LiCaBi (Pnma) was studied in HSE06+D3, where its volume per atom equals 23.8 Å³ per atom.

Within GGA-PBEsol, RuCaB (P4/nmm, #129) is found to have a volume per atom of 20.8 Å³ per atom.

Ni₂CaB₂ (I4/mmm, #139) was studied in r²SCAN+rVV10, where its volume per atom equals 12.2 Å³ per atom.

MnBr₂ (P-3m1, #164) was studied in r²SCAN+U+rVV10, where its volume per atom equals 26.9 Å³ per atom.

Within r²SCAN, Cd₅Rh₂ (Pbam, #55) is found to have a volume per atom of 18.9 Å³ per atom.

MoVNaO₆ (P2₁/m, #11) was studied in r²SCAN, where its volume per atom equals 13.0 Å³ per atom.

Ga2TeSe2 (Cc) was studied in r²SCAN+rVV10, where its volume per atom equals 27.0 Å³ per atom. Experiment gives Ga2TeSe2 (I41md) a volume of 28.26 Å³/atom (diffraction).

Within GGA-PBE, Ba3CrN3 (P63/m) is found to have a volume per atom of 23.9 Å³ per atom.

GaAgGeSe₄ (I-4, #82) was studied in r²SCAN+rVV10, where its volume per atom equals 25.4 Å³ per atom.

Pt₂PdRhH (R3m, #160) was studied in r²SCAN, where its volume per atom equals 12.4 Å³ per atom.

Within r²SCAN+rVV10, Al₂CaTe₄ (I422, #97) is found to have a volume per atom of 31.3 Å³ per atom.

AlZnCu₂ (Fm-3m, #225) was studied in GGA-PBE, where its volume per atom equals 13.1 Å³ per atom.